Computed values

formula  space group  case  theory  V/N [Å3/atom]  observed
Ta6BSi2  P-62m  -  PBE  15.6  -
K2Cu2Cl3Br3  Cm  -  PBEsol  24.8  -
Fe  I-43m  -  MEAM (force field)  11.9  Fe (Im-3m): volume = 11.78 Å³/atom (298 K, diffraction)
Sn2BiTaO6  Amm2  -  MACE-MPA-0 (machine-learned potential)  17.6  -
ordered CdSe0.625Te0.375  P3m1  -  Stillinger-Weber (force field)  29.9  -
ordered ZnS0.25Se0.75  Cc  -  Stillinger-Weber (force field)  22.1  -
LaGaO3  Imma  +0.75% uniaxial strain along [001]  PBE  12.2  unstrained LaGaO3 (Pnma): volume = 11.78 Å³/atom (diffraction)
TiWC2  R-3m  -  PBE  10.3  -
InB3N4  Imm2  -  r2SCAN+D3(BJ)  11.4  -
BaPbHf2O6  P4/mmm  -2.4% biaxial strain in the (001) plane  PET-OMAD-S (machine-learned potential)  13.6  -
Na2AlInSi4O12  C2  -  PET-MAD-S 1.6 (machine-learned potential)  10.8  -
NbHfO4  Cmmm  -  PBE  12.4  -
RuCo2NiSi8  R3m  at 7.5 GPa  PET-OMAD-S (machine-learned potential)  12.6  -
TiO2  Fd-3m  -  LDA  23.7  TiO2 (P42/mnm): volume = 10.38 Å³/atom (diffraction)
NiCu8Pt3  I-4m2  -  PBEsol  12.3  -
eta-MgZn2  P6_3/mmc  -  PBE  16.7  volume = 16.23 Å³/atom (diffraction)
ordered Mg0.5Zn0.5O  P-3m1  -2.4% uniaxial strain along [11-20]  rigid-ion Morse (force field)  9.2  -
HfNb3O8  Immm  -1% biaxial strain in the (001) plane  MACE-MPA-0 (machine-learned potential)  12.2  -
rock salt LuS  -  -  PET-MAD-S 1.6 (machine-learned potential)  19.4  volume = 19.12 Å³/atom (diffraction)
MoCo3Si8  Cmmm  -  GFN1-xTB (tight binding)  15.0  -
CsLaBi2O7  P4/mmm  -  SevenNet-l3i5 (machine-learned potential)  18.1  -
Cs2AuAsI6  P4/mmm  -  MACE-MPA-0 (machine-learned potential)  42.8  -
zinc blende CdSe  F-43m  +2% biaxial strain in the (001) plane  MACE-MPA-0 (machine-learned potential)  30.6  unstrained CdSe (P63mc): volume = 28.05 Å³/atom (diffraction)
GaAs  P63/mmc  -  r²SCAN  19.1  GaAs (F-43m): volume = 22.59 Å³/atom (diffraction)
SiBr4  P2_1/c  +0.75% uniaxial strain along [001]  r2SCAN+D3(BJ)  33.5  unstrained SiBr4 (P21/c): volume = 33.91 Å³/atom (147 K, diffraction)
Ba2NiMoSe6  Fm-3m  -  PBEsol  23.9  -
AlB2-type MgB2  -  -  r²SCAN  9.5  volume = 9.68 Å³/atom (diffraction)
BaPbSn2O6  P4/mmm  -0.8% uniaxial strain along [110]  r2SCAN+rVV10  13.6  -
Hf2Nb5N7  C2/m  -  PET-OMAD-S (machine-learned potential)  10.8  -
Ta5N6  P6_3/mcm  +1% biaxial strain in the (0001) plane  PBEsol  11.0  unstrained Ta5N6 (P63/mcm): volume = 10.92 Å³/atom (diffraction)
zinc blende Si0.5Ge0.5  -  -1.2% biaxial strain in the (110) plane  Tersoff (force field)  20.9  -
GaAlO3  Cm  -1.5% biaxial strain in the (100) plane  PET-OMat-S+D3(BJ) (machine-learned potential)  10.0  -